{"compound": "LiAlSi2O6", "space_group": "#15", "method": "HSE06+D3", "isotropic modulus of rigidity [GPa]": 87.3, "polycrystalline Young's modulus E [GPa]": 220, "Poisson's ratio (polycrystalline average)": 0.260, "elastic stiffness coefficient c11 [GPa]": 237, "elastic stiffness coefficient c12 [GPa]": 102, "elastic stiffness coefficient c13 [GPa]": 114, "experimental value": "shear modulus = 72 GPa (spodumene, single crystal, 298 K, isotropic aggregate value), Poisson's ratio = 0.26 (spodumene, isotropic Voigt-Reuss-Hill average from single-crystal elastic constants); LiAlSi2O6 (keatite type, P41212): Young's modulus = 118 GPa (ceramic)"}
{"compound": "rock-salt YbS", "space_group": "Fm-3m", "method": "HSE06+D3", "isotropic modulus of rigidity [GPa]": 51.1, "polycrystalline Young's modulus E [GPa]": 121, "Poisson's ratio (polycrystalline average)": 0.187, "elastic stiffness coefficient c11 [GPa]": 173, "elastic stiffness coefficient c12 [GPa]": 10.3, "elastic stiffness coefficient c13 [GPa]": 10.3}
{"compound": "beta-potassium sulfate", "method": "RPBE", "isotropic modulus of rigidity [GPa]": 9.46, "polycrystalline Young's modulus E [GPa]": 24.0, "Poisson's ratio (polycrystalline average)": 0.270, "elastic stiffness coefficient c11 [GPa]": 32.1, "elastic stiffness coefficient c12 [GPa]": 12.7, "elastic stiffness coefficient c13 [GPa]": 8.7, "experimental value": "shear modulus = 17.4 GPa, Young's modulus = 44.1 GPa, Poisson's ratio = 0.27"}
{"compound": "CaB6 (calcium hexaboride)", "space_group": "#221", "method": "optB86b-vdW", "isotropic modulus of rigidity [GPa]": 83.8, "polycrystalline Young's modulus E [GPa]": 212, "Poisson's ratio (polycrystalline average)": 0.267, "elastic stiffness coefficient c11 [GPa]": 438, "elastic stiffness coefficient c12 [GPa]": 9.2, "elastic stiffness coefficient c13 [GPa]": 9.2, "experimental value": "Young's modulus = 451 GPa (298 K)"}
{"compound": "åkermanite (dicalcium magnesium disilicate)", "method": "DFT-r2SCAN", "isotropic modulus of rigidity [GPa]": 40.5, "polycrystalline Young's modulus E [GPa]": 107, "Poisson's ratio (polycrystalline average)": 0.317, "elastic stiffness coefficient c11 [GPa]": 158, "elastic stiffness coefficient c12 [GPa]": 88.9, "elastic stiffness coefficient c13 [GPa]": 54.3, "experimental value": "C11 = 175 GPa (295 K, piezoelectric resonance), C13 = 66 GPa (295 K, piezoelectric resonance)"}
{"compound": "rock-salt niobium carbide", "space_group": "#225", "method": "AM05", "isotropic modulus of rigidity [GPa]": 219, "polycrystalline Young's modulus E [GPa]": 537, "Poisson's ratio (polycrystalline average)": 0.224, "elastic stiffness coefficient c11 [GPa]": 727, "elastic stiffness coefficient c12 [GPa]": 123, "elastic stiffness coefficient c13 [GPa]": 123, "experimental value": "shear modulus = 188 GPa (B1, 300 K), Young's modulus = 580 GPa, Poisson's ratio = 0.22 (cubic, 293 K), C11 = 620 GPa (rock salt, single crystal), C12 = 200 GPa (rock salt, single crystal)"}
{"compound": "α-tantalum", "method": "optB86b-vdW", "isotropic modulus of rigidity [GPa]": 64.6, "polycrystalline Young's modulus E [GPa]": 175, "Poisson's ratio (polycrystalline average)": 0.358, "elastic stiffness coefficient c11 [GPa]": 277, "elastic stiffness coefficient c12 [GPa]": 169, "elastic stiffness coefficient c13 [GPa]": 169, "experimental value": "shear modulus = 68.8 GPa (polycrystal, ultrasonic interferometry with X-ray diffraction to 12 GPa), Young's modulus = 186 GPa (bulk), Poisson's ratio = 0.342 (bcc), C11 = 260.9 GPa (single crystal, 298 K), C12 = 157 GPa (bcc)"}
{"compound": "CsMnBr3 (cesium manganese bromide)", "space_group": "#194", "method": "r²SCAN+D4", "isotropic modulus of rigidity [GPa]": 7.82, "polycrystalline Young's modulus E [GPa]": 20.3, "Poisson's ratio (polycrystalline average)": 0.297, "elastic stiffness coefficient c11 [GPa]": 30.6, "elastic stiffness coefficient c12 [GPa]": 10.5, "elastic stiffness coefficient c13 [GPa]": 6.3}